Calculated properties

Measurements on MgLiP (F-43m) find a = 6.023 Å (C1). We ran GGA-PBEsol on half-Heusler MgLiP and found that its lattice constant a is 5.968 Å, its density is 1.944 g/cm³, its mean distance to the nearest neighbour is 2.584 Å, its shortest distance from P to its first shell of neighbours is 2.584 Å and its longest distance from P to its first shell of neighbours is 2.584 Å.

We ran GGA-PBEsol on orthorhombic Sn2CuAg5 (space group Pmm2) (-4.5% uniaxial deformation along [100]) and found that its lattice constant a is 4.500 Å, its lattice constant b is 5.853 Å, its lattice constant c is 5.289 Å, its density is 10.02 g/cm³, its mean distance to the nearest neighbour is 2.814 Å and its shortest distance from Cu to its first shell of neighbours is 2.790 Å.

When hexagonal CdAg3 (space group P63/mmc) is calculated with GGA-PBEsol, the lattice constant a is 5.801 Å, the lattice constant c is 4.753 Å, the density is 10.45 g/cm³, the mean distance to the nearest neighbour is 2.883 Å, the shortest distance from Cd to its first shell of neighbours is 2.901 Å and the longest distance from Cd to its first shell of neighbours is 2.915 Å.

We ran GGA-PBE on rhombohedral GaInAl2O6 (space group R3) and found that its lattice constant a is 5.069 Å, its lattice constant c is 13.49 Å, its density is 5.549 g/cm³ and its mean distance to the nearest neighbour is 1.926 Å.

When rhombohedral NiRuGe4 (space group R-3m) is calculated with GGA-PBEsol, the lattice constant a is 4.057 Å, the lattice constant c is 20.12 Å, the density is 7.820 g/cm³, the mean distance to the nearest neighbour is 2.467 Å, the shortest distance from Ni to its first shell of neighbours is 2.445 Å and the longest distance from Ni to its first shell of neighbours is 2.479 Å.

When tetragonal Nb2ScLaO8 (space group I-4) (-3% uniaxial deformation along [001]) is calculated with GGA-PBEsol, the lattice constant a is 5.224 Å, the lattice constant c is 10.59 Å, the density is 5.720 g/cm³, the mean distance to the nearest neighbour is 1.952 Å, the shortest distance from Nb to its first shell of neighbours is 1.871 Å and the longest distance from Nb to its first shell of neighbours is 1.884 Å.

When TiSi2 (Fddd) is measured, a = 4.8, b = 8.27, c = 8.55 Å (quoted from Rosenkranz and Frommeyer, on the paper's own axes). When unstrained TiSi2 (orthorhombic, Fddd) is measured, the density is 4 g/cm³. When C54 TiSi2 (space group Fddd) (-1% uniaxial strain along [010]) is calculated with GGA-PBEsol, the lattice constant a is 4.773 Å, the lattice constant b is 8.110 Å, the lattice constant c is 8.512 Å, the density is 4.195 g/cm³, the mean distance to the nearest neighbour is 2.526 Å and the shortest distance from Si to its first shell of neighbours is 2.519 Å.

We ran GGA-PBE on orthorhombic Ni3La3P7 (space group Amm2) and found that its lattice constant a is 4.317 Å, its lattice constant b is 4.375 Å and its lattice constant c is 23.78 Å.

When monoclinic ordered In0.5Al0.5Sb (space group Cm) ((100) plane strained biaxially by +0.5%) is calculated with GGA-PBE, the lattice constant a is 6.420 Å, the lattice constant b is 5.774 Å, the lattice constant c is 6.438 Å, the density is 6.121 g/cm³, the mean distance to the nearest neighbour is 2.858 Å and the shortest distance from In to its first shell of neighbours is 2.973 Å.

When tetragonal Zn3SnTe4 (space group P4/mmm) is calculated with r²SCAN, the lattice constant a is 4.194 Å, the lattice constant c is 11.68 Å, the density is 6.673 g/cm³, the mean distance to the nearest neighbour is 2.840 Å, the shortest distance from Zn to its first shell of neighbours is 2.795 Å and the longest distance from Zn to its first shell of neighbours is 3.044 Å.

When monoclinic VTiNb2O8 (space group Cm) (+1.5% uniaxial deformation along [001]) is calculated with DFT-LDA, the lattice constant a is 12.24 Å, the lattice constant b is 3.840 Å, the lattice constant c is 6.624 Å, the density is 4.625 g/cm³, the mean distance to the nearest neighbour is 1.878 Å and the shortest distance from Ti to its first shell of neighbours is 1.763 Å.

When orthorhombic GeSc2SeTe3 (space group Imm2) (pressurized to 1.5 GPa) is calculated with r²SCAN, the lattice constant a is 5.734 Å, the lattice constant b is 5.761 Å, the lattice constant c is 11.52 Å, the density is 5.446 g/cm³, the mean distance to the nearest neighbour is 2.803 Å and the shortest distance from Se to its first shell of neighbours is 2.678 Å.

When trigonal Al5InN6 (space group P3m1) (pressurized to 15 GPa) is calculated with GGA-PBEsol, the lattice constant a is 3.102 Å, the lattice constant c is 15.10 Å, the density is 4.406 g/cm³, the mean distance to the nearest neighbour is 1.867 Å, the shortest distance from N to its first shell of neighbours is 1.835 Å and the longest distance from N to its first shell of neighbours is 2.023 Å.

We ran GGA-PBEsol on SnSi3 (space group R3m) and found that its lattice constant a is 4.034 Å, its lattice constant c is 19.86 Å, its density is 3.612 g/cm³, its mean distance to the nearest neighbour is 2.411 Å, its shortest distance from Si to its first shell of neighbours is 2.341 Å and its longest distance from Si to its first shell of neighbours is 2.596 Å.

In experiments on Al3Ti (Pm-3m), a = 3.967 Å (metastable L1_2, AuCu3 type, made by mechanical alloying). In experiments on Al3Ti (tetragonal, I4/mmm), the density is 3.37 g/cm³. When cubic Al3Ti is calculated with GGA-PBEsol, the lattice constant a is 3.949 Å, the density is 3.473 g/cm³ and the mean distance to the nearest neighbour is 2.792 Å.

Measurements on MnS (Fm-3m) at ambient pressure find a density of 4.04 g/cm³ (293 K). Measurements on MnS (rock salt, Fm-3m) at ambient pressure find a = 5.224 Å (diffraction reference card). When α-MnS (pressurized to 12 GPa) is calculated with GGA-PBE (remark: not the ground state), the lattice constant a is 4.820 Å, the density is 5.162 g/cm³, the mean distance to the nearest neighbour is 2.410 Å, the shortest distance from Mn to its first shell of neighbours is 2.410 Å, the longest distance from Mn to its first shell of neighbours is 2.410 Å and the change in volume is -15.05 %.

We ran GGA-PBEsol on a 2D sheet of SnCuO2 and found that its lattice constant a is 3.782 Å, its mean distance to the nearest neighbour is 1.999 Å, its height between the outermost atoms is 1.522 Å, its shortest distance from O to its first shell of neighbours is 1.920 Å and its longest distance from O to its first shell of neighbours is 1.920 Å.

When monoclinic FeZr2Se2S2 (space group Cm) ((001) plane strained biaxially by -1%) is calculated with GGA-PBE, the lattice constant a is 13.81 Å, the lattice constant b is 3.688 Å, the lattice constant c is 6.485 Å, the density is 5.153 g/cm³, the mean distance to the nearest neighbour is 2.408 Å and the shortest distance from Fe to its first shell of neighbours is 2.214 Å.

When Nb2Co3Ga (space group P63/mmc) is calculated with GGA-PBE, the lattice constant a is 4.912 Å and the lattice constant c is 7.677 Å.

We ran GGA-PBEsol on In4Al2N5P (space group Cm) (+3.6% biaxial strain in the (001) plane) and found that its lattice constant a is 18.97 Å, its lattice constant b is 3.534 Å, its lattice constant c is 5.632 Å, its density is 5.407 g/cm³, its mean distance to the nearest neighbour is 2.100 Å and its shortest distance from In to its first shell of neighbours is 2.140 Å.

We ran GGA-PBEsol on orthorhombic ZnNiMg (space group Imma) and found that its lattice constant a is 4.914 Å, its lattice constant b is 5.068 Å, its lattice constant c is 6.773 Å, its density is 5.842 g/cm³ and its mean distance to the nearest neighbour is 2.559 Å.

In experiments on GaPdLiF6 (P-31c), a = 5.057, c = 9.237 Å (single crystal, single-crystal four-circle diffractometry). We ran r²SCAN on trigonal GaPdLiF6 (space group P-31c) and found that its lattice constant a is 5.066 Å, its lattice constant c is 9.166 Å, its density is 4.843 g/cm³, its mean distance to the nearest neighbour is 1.942 Å, its shortest distance from Li to its first shell of neighbours is 1.985 Å and its longest distance from Li to its first shell of neighbours is 1.985 Å.

We ran r²SCAN on trigonal Al6CuPt2 (space group P-3m1) (pressurized to 4 GPa) and found that its lattice constant a is 4.068 Å, its lattice constant c is 10.17 Å, its density is 7.012 g/cm³, its mean distance to the nearest neighbour is 2.492 Å, its shortest distance from Al to its first shell of neighbours is 2.463 Å and its longest distance from Al to its first shell of neighbours is 2.973 Å.

We ran GGA-PBE on SiGe3N4O2 (space group P1) (-0.8% uniaxial strain along [010]) and found that its lattice constant a is 5.107 Å, its lattice constant b is 5.431 Å, its lattice constant c is 5.489 Å, its density is 4.067 g/cm³, its mean distance to the nearest neighbour is 1.744 Å and its shortest distance from Si to its first shell of neighbours is 1.640 Å.

When trigonal ordered Mg0.25Zn0.75O (space group P3m1) ((0001) plane strained biaxially by +1%) is calculated with GGA-PBEsol, the lattice constant a is 3.284 Å, the lattice constant c is 10.25 Å, the density is 4.933 g/cm³, the mean distance to the nearest neighbour is 1.981 Å, the shortest distance from Mg to its first shell of neighbours is 1.971 Å and the longest distance from Mg to its first shell of neighbours is 1.990 Å.

When trigonal TiTa2C3 (space group P-3m1) (+3% uniaxial deformation along [0001]) is calculated with GGA-PBEsol, the lattice constant a is 3.093 Å, the lattice constant c is 7.824 Å, the density is 11.42 g/cm³, the mean distance to the nearest neighbour is 2.205 Å, the shortest distance from C to its first shell of neighbours is 2.194 Å and the longest distance from C to its first shell of neighbours is 2.229 Å.

Experiment gives unstrained Zr3GeO8 (I-42m) a = 5.005, c = 10.55 Å (neutron diffraction). We ran GGA-PBEsol on tetragonal Zr3GeO8 (space group I-42m) ((001) plane strained biaxially by +1.6%) and found that its lattice constant a is 5.083 Å, its lattice constant c is 10.32 Å, its density is 5.908 g/cm³, its mean distance to the nearest neighbour is 1.961 Å, its shortest distance from O to its first shell of neighbours is 1.795 Å and its longest distance from O to its first shell of neighbours is 2.162 Å.

We ran DFT-LDA on HfTi3AlN3 (space group P-3m1) (+2.4% uniaxial strain along [0001]) and found that its lattice constant a is 2.979 Å, its lattice constant c is 24.06 Å, its density is 7.024 g/cm³, its mean distance to the nearest neighbour is 2.190 Å, its shortest distance from Ti to its first shell of neighbours is 2.053 Å and its longest distance from Ti to its first shell of neighbours is 2.127 Å.

When orthorhombic Zr2PbBaO6 (space group Pmm2) is calculated with GGA-PBE, the lattice constant a is 4.213 Å, the lattice constant b is 8.419 Å, the lattice constant c is 4.256 Å, the density is 6.854 g/cm³, the mean distance to the nearest neighbour is 2.198 Å and the shortest distance from O to its first shell of neighbours is 2.020 Å.

We ran PBE+U on Sr4Ni6MoO16 (space group Fmm2) and found that its lattice constant a is 13.84 Å, its lattice constant b is 13.86 Å and its lattice constant c is 9.820 Å.

We ran GGA-PBEsol on monoclinic GaIn2ScN4 (space group Cm) ((001) plane strained biaxially by -1.5%) and found that its lattice constant a is 12.33 Å, its lattice constant b is 3.377 Å, its lattice constant c is 5.981 Å, its density is 5.992 g/cm³, its mean distance to the nearest neighbour is 2.026 Å and its shortest distance from Sc to its first shell of neighbours is 2.042 Å.

Experimentally, unstrained Bi2O3 (α, P21/c) has a density of 9.4 g/cm³ (X-ray density). We ran GGA-PBEsol on orthorhombic Bi2O3 (space group Fdd2) ((010) plane strained biaxially by +1%) and found that its lattice constant a is 10.97 Å, its lattice constant b is 16.82 Å, its lattice constant c is 3.589 Å, its density is 9.345 g/cm³, its mean distance to the nearest neighbour is 2.210 Å and its shortest distance from O to its first shell of neighbours is 2.206 Å.